compound, symmetry, case, method, average volume per atom [Å^3/atom], observed
Hg2CdTe3, "P-3m1, no. 164", -, DFT (PBEsol), 27.0, -
TiRuSi, "Pnma, no. 62", -, HSE12s, 14.2, TiRuSi (Ima2): volume = 14.16 Å³/atom (diffraction)
Mo3Si5C8, P3m1, -, MACE-MPA-0 (machine-learned potential), 11.3, -
Pb2MgSbBi, "Cmc2_1, no. 36", -, r2SCAN meta-GGA, 32.3, -
YSc3O6, "R-3, no. 148", -, r2SCAN meta-GGA, 13.2, -
Hf3NbO8, "P-4m2, no. 115", "biaxial ε_∥ = -0.75%, (001) plane", PET-OMat-S (machine-learned potential), 11.0, -
C4H6N4O3S2, "P-1, no. 2", under 2 GPa, r2SCAN+D3(BJ)-ATM, 9.6, "C4H6N4O3S2 (P-1) at ambient pressure: volume = 10.81 Å³/atom (100 K, diffraction)"
Cu3In2Bi, "Amm2, no. 38", -, DFT (PBEsol), 19.0, -
Sc4S2TeSeCl4, "Cm, no. 8", -, HSE06+D3, 25.6, -
NbIr, P4/mmm, -1.6% biaxial strain in the (100) plane, DFT (PBEsol), 15.2, unstrained NbIr (P4/mmm): volume = 15.68 Å³/atom (diffraction)
WPd7, I4/mmm, at 6 GPa, r2SCAN meta-GGA, 14.6, -
C4H6O2Se2, "P-1, no. 2", -, r2SCAN+D3(BJ), 11.4, -